Computed values

We ran PET-OMat-S (machine-learned potential) on cubic AlRbO2 (space group Fd-3m, No. 227) and found that its volume is 16.7 Å³ per atom. In the lab, AlRbO2 (Fd-3m) shows a volume of 15.47 Å³/atom (diffraction).